Compound & Symmetry & System & Method & Remark & Result & lab value \\
\hline
scheelite-type scandium orthovanadate & I4$_{1}$/a, No. 88 & -1% equibiaxial strain in (001) & PBEsol & - & volume 10 Å3/atom & unstrained ScVO4 (I41/amd): volume 11.79 Å³/atom (296 K, diffraction) \\
triclinic InSeCl$_{7}$ & P1, No. 1 & - & HSE06+D3 & - & maximum first-shell bond length around indium 2.397 angstrom & - \\
monoclinic Ag$_{2}$Co$_{8}$Ni & C2/m, No. 12 & - & PET-OMat-S (machine-learned potential) & without LO-TO splitting & ω$_{max}$(Γ) 273 cm^-1 & - \\
monoclinic AuSn$_{2}$Sb$_{3}$ & Cc, No. 9 & - & HSE06 & - & theoretical band-gap energy 0.0 eV & - \\
tetragonal strontium tin oxide & I4/mcm, No. 140 & -1.5% equibiaxial strain in (001) & HSE06 & - & electron effective mass 0.30 mₑ & - \\
orthorhombic Hf$_{2}$N$_{2}$BrI & Pmm2, No. 25 & - & HSE06+D3(BJ) & - & theoretical band-gap energy 2.7 eV & - \\
Ta2Nb7 & C2/m & - & PBEsol & - & DOS near E$_{F}$ (about ±0.2 eV) 1.419 states/eV per atom; G$_{H}$ 39.51 GPa; aggregate Young's modulus Y (VRH) 110.7 GPa; ν$_{VRH}$ 0.402; speed of sound (longitudinal, polycrystalline) 4.750 km/s; speed of sound (shear waves, polycrystal) 1.927 km/s & - \\
Sn2VReS8 & Imm2 & - & HSE06+D3(BJ) & - & volume 19 Å3/atom & - \\
MnCo2Al & Fm-3m & - & r²SCAN & - & spin polarization near the Fermi level 21.35 %; maximum local spin moment 2.940 Bohr magnetons & - \\
orthorhombic In$_{3}$AlO$_{6}$ & Cmc2$_{1}$, No. 36 & - & MACE-MPA-0 (machine-learned potential) & - & K$_{0}$ 140 GPa & - \\
tetragonal In$_{4}$GaP$_{5}$ & I$\bar{4}$, No. 82 & - & HISS & - & theoretical band-gap energy 2.1 eV & Ga0.2In0.8P (alloy, F-43m): band gap 1.54 eV (single crystal, 300 K, direct, absorption) \\
NiPd3Au3Al & Ama2 & - & PBEsol & - & total-energy difference E − E(ordered C2/c) -15.40 meV per atom & - \\
CoAlGe & Pnma & - & WC & - & DOS near E$_{F}$ (about ±0.4 eV) 0.526 states/eV per atom & - \\
orthorhombic BaSrZr$_{2}$O$_{6}$ & Imm2, No. 44 & uniaxial strain ∥ [100]: +2% & PBE0@PBE & - & theoretical lowest direct bandgap 6.056 eV & - \\
monoclinic CsCoTiO$_{4}$ & Cm, No. 8 & - & PBE+U & - & formation enthalpy -2.4 eV per atom & - \\
tetragonal HfNi$_{4}$Zn$_{2}$Ge & P4/mmm, No. 123 & - & r²SCAN & - & DOS near E$_{F}$ (about ±0.2 eV) 0.548 states/eV per atom & - \\
tetragonal CeCoNiSb$_{2}$ & P4/nmm, No. 129 & - & PBEsol & - & theoretical band-gap energy 0.0 eV & - \\
monoclinic Ca$_{3}$Zn$_{2}$As$_{4}$ & C2/m, No. 12 & - & r2SCAN+SOC & - & DOS near E$_{F}$ (about ±0.2 eV) 0.093 states/eV per atom & - \\
orthorhombic Co$_{2}$Fe$_{5}$Pd & Imm2, No. 44 & - & r²SCAN & doubtful: it includes the strain energy of another functional's geometry & formation enthalpy 0.1 eV per atom & - \\
Cr2FePtNi2 & P4mm & - & MACE-MPA-0 (machine-learned potential) & - & elastic stiffness coefficient c$_{44}$ 136.3 GPa; ν$_{VRH}$ 0.275; speed of sound (longitudinal, polycrystalline) 5.232 km/s; speed of sound (shear waves, polycrystal) 2.914 km/s; elastic-constant Debye temperature T$_{D}$ 417.8 K & - \\
tetragonal Sr$_{2}$RhCoSi$_{2}$ & P$\bar{4}$m2, No. 115 & - & revTPSS & doubtful: it includes the strain energy of another functional's geometry & formation enthalpy -0.6 eV per atom & - \\
cubic V$_{2}$CrFe & Fm$\bar{3}$m, No. 225 & - & PBEsol & doubtful & mean Fermi velocity ⟨v$_{F}$⟩ 2.770 10⁵ m/s & - \\
orthorhombic Ag$_{7}$In & Pmmm, No. 47 & - & HSE06 & - & DOS near E$_{F}$ (about ±0.2 eV) 0.224 states/eV per atom & - \\
hexagonal SrCuPb & P6$_{3}$/mmc, No. 194 & - & HSE06 & doubtful: it relaxed to a cell whose proportions differ from the given one's by over 8% & theoretical band-gap energy 0.0 eV & - \\
BaLa2Fe & R-3m & - & PBEsol+DMFT & - & long-time d-shell moment in the paramagnet (maximum over sites) 0.482 Bohr magnetons; maximum instantaneous local moment of a d shell 1.779 Bohr magnetons; m*/m$_{band}$ 1.241 & - \\
monoclinic V$_{2}$Bi$_{5}$O$_{12}$ & C2/m, No. 12 & without spin polarization & WC & doubtful: it includes the strain energy of another functional's geometry & energy relative to the solution obtained from ferromagnetic initial spins 66.10 meV per V atom & - \\
orthorhombic Pt$_{2}$GeSi & Pmma, No. 51 & - & PBEsol & - & volume 15 Å3/atom & - \\
monoclinic cobalt monogermanide & - & - & PBEsol & - & K$_{0}$ 173 GPa & - \\
orthorhombic BaAsF & Cmcm, No. 63 & - & PBEsol & - & volume 23 Å3/atom & - \\
orthorhombic MnCo$_{3}$Pd & Imm2, No. 44 & - & PBEsol & doubtful & ρ 10.00 g/cc; mean NN distance 2.409 angstrom; lattice constant a 2.527 angstrom; b 3.465 angstrom; lattice parameter c 12.82 angstrom; average nearest-neighbor distance at the 12-coordinate Mn site 2.470 angstrom & - \\
tetragonal MnPd$_{8}$ & I4/mmm, No. 139 & - & PBEsol+DMFT & - & theoretical band-gap energy 0.0 eV & - \\
GdCuAl4Ge2 & R-3m & - & PET-OMat-S (machine-learned potential) & - & min. optical phonon freq. at Γ (imag. as negative) 62.39 cm^-1 & - \\